chalcopyrite MgSnAs2 in I-42d, start: r²SCAN by G₀W₀@r2SCAN => minimum direct G0W0 band gap (r2SCAN starting point) 1.49 eV, direct QP gap minus fundamental QP gap (G_0W_0 from r2SCAN) 0.00 eV
K3AuO in Pm-3m, start: r²SCAN by G₀W₀@r2SCAN => minimum direct G0W0 band gap (r2SCAN starting point) 1.61 eV, direct QP gap minus fundamental QP gap (G_0W_0 from r2SCAN) 0.04 eV
Cd2SnSiAs4 in I-4, start: r²SCAN by G₀W₀@r2SCAN => minimum direct G0W0 band gap (r2SCAN starting point) 0.82 eV, direct QP gap minus fundamental QP gap (G_0W_0 from r2SCAN) 0.00 eV
CuGaGeTe4 in I-4, start: r²SCAN by G₀W₀@r2SCAN => minimum direct G0W0 band gap (r2SCAN starting point) 1.18 eV, direct QP gap minus fundamental QP gap (G_0W_0 from r2SCAN) 0.37 eV
half-Heusler TiPtSn, start: r²SCAN by G₀W₀@r2SCAN => minimum direct G0W0 band gap (r2SCAN starting point) 1.73 eV, direct QP gap minus fundamental QP gap (G_0W_0 from r2SCAN) 0.75 eV
Mg5Te4S in I-4m2, start: r²SCAN by G₀W₀@r2SCAN => minimum direct G0W0 band gap (r2SCAN starting point) 3.93 eV, direct QP gap minus fundamental QP gap (G_0W_0 from r2SCAN) 0.00 eV
rock-salt SrO in Fm-3m, start: r²SCAN by G₀W₀@r2SCAN => minimum direct G0W0 band gap (r2SCAN starting point) 5.75 eV, direct QP gap minus fundamental QP gap (G_0W_0 from r2SCAN) 0.13 eV; vs measured: smallest direct gap 5.79 eV (NaCl type, single crystal, 2 K, direct gap at X point)
BaGa2SiSe6 in P1, start: r²SCAN by G₀W₀@r2SCAN => minimum direct G0W0 band gap (r2SCAN starting point) 3.72 eV, direct QP gap minus fundamental QP gap (G_0W_0 from r2SCAN) 0.04 eV; vs measured: BaGa2SiSe6 (trigonal, R3): band gap 2.88 eV
orthorhombic InS, start: r²SCAN by G₀W₀@r2SCAN => minimum direct G0W0 band gap (r2SCAN starting point) 2.52 eV, direct QP gap minus fundamental QP gap (G_0W_0 from r2SCAN) 0.57 eV; vs measured: smallest direct gap 2.44 eV (single crystal, 300 K, optical measurements)
SrAuO2 in C2/m, start: r²SCAN by G₀W₀@r2SCAN => minimum direct G0W0 band gap (r2SCAN starting point) 3.46 eV, direct QP gap minus fundamental QP gap (G_0W_0 from r2SCAN) 0.30 eV
tetragonal GeO2, start: r²SCAN by G₀W₀@r2SCAN => minimum direct G0W0 band gap (r2SCAN starting point) 4.61 eV, direct QP gap minus fundamental QP gap (G_0W_0 from r2SCAN) 0.00 eV; vs measured: band gap 4.6 eV (rutile, single crystal, spectroscopic ellipsometry)
AgAuCl4 in C2/c, start: r²SCAN by G₀W₀@r2SCAN => minimum direct G0W0 band gap (r2SCAN starting point) 2.14 eV, direct QP gap minus fundamental QP gap (G_0W_0 from r2SCAN) 0.00 eV
Au2S3 in Fdd2, start: r²SCAN by G₀W₀@r2SCAN => minimum direct G0W0 band gap (r2SCAN starting point) 2.21 eV, direct QP gap minus fundamental QP gap (G_0W_0 from r2SCAN) 0.17 eV
mullite-type Bi2Ga4O9, start: r²SCAN by G₀W₀@r2SCAN => minimum direct G0W0 band gap (r2SCAN starting point) 4.83 eV, direct QP gap minus fundamental QP gap (G_0W_0 from r2SCAN) 0.02 eV; vs measured: band gap 2.75 eV (powder)
KZrSnF7 in Pmna, start: r²SCAN by G₀W₀@r2SCAN => minimum direct G0W0 band gap (r2SCAN starting point) 7.58 eV, direct QP gap minus fundamental QP gap (G_0W_0 from r2SCAN) 0.22 eV
Cd3BeS4 in I-42m, start: r²SCAN by G₀W₀@r2SCAN => minimum direct G0W0 band gap (r2SCAN starting point) 3.05 eV, direct QP gap minus fundamental QP gap (G_0W_0 from r2SCAN) 0.00 eV
Ba7Nb4MoO20 in P3m1, start: r²SCAN by G₀W₀@r2SCAN => minimum direct G0W0 band gap (r2SCAN starting point) 4.70 eV, direct QP gap minus fundamental QP gap (G_0W_0 from r2SCAN) 0.04 eV
rock-salt MgS in Fm-3m, start: r²SCAN by G₀W₀@r2SCAN => minimum direct G0W0 band gap (r2SCAN starting point) 5.69 eV, direct QP gap minus fundamental QP gap (G_0W_0 from r2SCAN) 0.92 eV
LaBiF6 in Amm2, start: r²SCAN by G₀W₀@r2SCAN => minimum direct G0W0 band gap (r2SCAN starting point) 8.21 eV, direct QP gap minus fundamental QP gap (G_0W_0 from r2SCAN) 0.22 eV
BiTaO4 in Pnna, start: r²SCAN by G₀W₀@r2SCAN => minimum direct G0W0 band gap (r2SCAN starting point) 4.69 eV, direct QP gap minus fundamental QP gap (G_0W_0 from r2SCAN) 0.05 eV; vs measured: BiTaO4 (P-1): band gap 3.06 eV (powder, UV-vis diffuse reflectance)
HfTeO5 in C2/c, start: r²SCAN by G₀W₀@r2SCAN => minimum direct G0W0 band gap (r2SCAN starting point) 4.72 eV, direct QP gap minus fundamental QP gap (G_0W_0 from r2SCAN) 0.14 eV
ZnHf2O5 in Cmcm, start: r²SCAN by G₀W₀@r2SCAN => minimum direct G0W0 band gap (r2SCAN starting point) 6.23 eV, direct QP gap minus fundamental QP gap (G_0W_0 from r2SCAN) 0.05 eV
Zn2TeSe in R3m, start: r²SCAN by G₀W₀@r2SCAN => minimum direct G0W0 band gap (r2SCAN starting point) 1.80 eV, direct QP gap minus fundamental QP gap (G_0W_0 from r2SCAN) 0.00 eV; vs measured: ZnSe0.5Te0.5 (alloy, F-43m): band gap 2.12 eV
AgMgGaTe3 in Cm, start: r²SCAN by G₀W₀@r2SCAN => minimum direct G0W0 band gap (r2SCAN starting point) 1.31 eV, direct QP gap minus fundamental QP gap (G_0W_0 from r2SCAN) 0.03 eV